DFT results

formula	symmetry	system	theory	result	measured
9R-ZnS	R3m	-	MACE-MPA-0 (machine-learned potential)	V/N 20.2 Å³/atom	ZnS (8-layer polytype, P63mc): volume = 19.71 Å³/atom (diffraction)
SrCu4As2	R-3m	-3% biaxial strain in the (0001) plane	r2SCAN meta-GGA	unit-cell parameter a 4.036 Å; lattice constant c 24.13 Å; mass per unit volume 7.194 g cm⁻³; ⟨d_NN⟩ 2.513 Å; d_min(As–first shell) 2.390 Å; maximum distance from As to its first-shell neighbors 3.112 Å	unstrained SrCu4As2 (R-3m): a = 4.203, c = 23.452 Å (diffraction)
Zn4HfLa2Ca	No. 166	[0001] axis strained uniaxially by +2%	DFT (PBEsol)	V/N 22.8 Å³/atom	-
indium(II) sulfide	No. 225	-	PBE+D3(BJ)	stiffness matrix element C44 16.50 GPa	-